AgGa(IO3)4 (P-1): calculated and measured properties

Volume
- calculated, r²SCAN+rVV10: 14.12 Å³/atom
- lab: 14.57 Å³/atom (298 K, diffraction)